Simulation summary

Within MACE-MPA-0 (machine-learned potential), La2Sb (space group I4/mmm) is found to have a formation energy of -0.9 eV/atom. When La2Sb (I4/mmm) is measured, the formation enthalpy is -293.8 kJ/mol, or -1.015 eV/atom (300 K, direct-reaction isoperibol calorimetry).
Within PBEsol, OsSnO (space group Pmn21) (+2.4% biaxial strain in the (001) plane) is found to have a longest distance from O to its first shell of neighbours of 2.263 Å.
Within PBEsol, ZnSnO2 (space group P3m1) (remark: without LO-TO splitting) is found to have a highest zone-center phonon frequency of 501 cm-1.
Within PBEsol, PbSnSTe (space group Pmm2) (+1.5% biaxial strain in the (001) plane) is found to have a theoretical band gap of 0.0 eV.
GaAgPtMg (space group F-43m) (pressure: 8 GPa) was studied in PBE, where its volume equals 16 Å³/atom.
Within PET-OMat-S (machine-learned potential), NbSiP (space group P4/nmm) is found to have a bulk modulus of 173 GPa.
Hf2InY2N5 (space group R-3m) was studied in PBE, where its hole mass (harmonic mean over directions) equals 0.710 m_e.
ordered Ge0.5Si0.5ZrO4 (space group Cmm2) (at the lattice parameters of HfZr2SiO8) was studied in PBE, where its mean distance to the nearest neighbour equals 1.923 Å and its mean distance from the Ge site to its 6 nearest neighbours equals 1.996 Å.
Within r2SCAN, Mn2NiSrO6 (space group C2/m) is found to have a largest spin moment on one atom of 3.280 μB.
NiCu (space group Cmmm) was studied in LDA, where its theoretical band gap equals 0.0 eV.
Within HSE06@PBE, quartz-type boron phosphate is found to have a theoretical smallest direct gap of 9.399 eV.
Li2AuBi (space group Fm-3m) was studied in PBE, where its formation energy equals -0.4 eV/atom.